KAuBa$_{2}$Sb$_{2}$ (potassium gold barium antimonide) in P$\bar{6}$m2 by r2SCAN meta-GGA -> volume 36.0 Å³/atom
CoNi$_{5}$O$_{8}$ (cobalt nickel oxide) in F$\bar{4}$3m by r2SCAN meta-GGA -> volume 9.7 Å³/atom
δ′-NbN in P63/mmc by DFT (PBEsol) -> volume 10.4 Å³/atom; vs measured: volume 10.55 Å³/atom (diffraction)
YSc$_{3}$BN$_{5}$ in Imm2 by DFT (PBEsol) -> volume 11.5 Å³/atom
CS2 in Pnma by HSE06+D3 -> volume 29.7 Å³/atom
RuCo2NiRhAl5 in Amm2 by HSE06 hybrid DFT (remark: doubtful) -> volume 12.3 Å³/atom
intermetallic Zr$_{5}$TaRu$_{8}$Ga$_{2}$ in P2/m by HSE06 hybrid DFT -> volume 16.0 Å³/atom
intermetallic WAu$_{2}$ in P6/mmm by DFT (PBEsol) -> volume 16.5 Å³/atom
Cs$_{2}$RbNbOF$_{5}$ in I4mm by SevenNet-0 (machine-learned potential) -> volume 21.7 Å³/atom
TaHg5 in P4/mmm by TM -> volume 21.0 Å³/atom
Pt3Ni3Cd2 in Pmmm, spins ferromagnetic by r2SCAN meta-GGA (remark: doubtful) -> volume 14.6 Å³/atom
C6H4ClNO2 in P1 by HSE06+D3(BJ) -> volume 11.2 Å³/atom; vs measured: volume 11.08 Å³/atom (90 K, diffraction)
PbSnO$_{3}$ (lead metastannate) in I4/mcm, -0.75% (001) biaxial strain by PET-MAD-S 1.6 (machine-learned potential) -> volume 13.4 Å³/atom; vs measured: unstrained PbSnO3 (Fd-3m): volume 15.39 Å³/atom (diffraction)
Mo$_{3}$RuCN in Imm2, under uniaxial strain of +1% in the [100] direction by r2SCAN meta-GGA -> volume 12.1 Å³/atom
intermetallic Pt$_{3}$AgCu$_{4}$ in Pmm2, under uniaxial strain of -1% in the [010] direction by HSE06 hybrid DFT -> volume 14.0 Å³/atom
GeF$_{2}$O$_{3}$S$_{2}$ in P3$_{1}$21 by rev-vdW-DF2 -> volume 18.0 Å³/atom